formula	symmetry	case	method	result	experiment
matlockite (PbFCl)	P4/nmm	-1.5% uniaxial strain along [001]	HSE06@PBE	computed minimum direct band gap 4.531 eV	unstrained PbFCl (P4/nmm): optical gap = 4.59 eV (single crystal, transmission edge)
rhombohedral MgZnNBr	R3m	at 1.5 gigapascals	HSE06@PBE	computed band gap 2.54 eV	-
rhombohedral Mn2NH	R-3m	-	PBE	mass density 6.798 g/cm³; mean NN distance 1.966 Å; a-axis length 2.779 Å; lattice constant c 13.69 Å; mean distance d_avg of the 6 nearest atoms from the H site 1.974 Å	-
half-Heusler ScNiBi	F-43m	-2.4% biaxial strain in the (001) plane	GW (G₀W₀@PBE)	computed minimum direct band gap 0.972 eV	-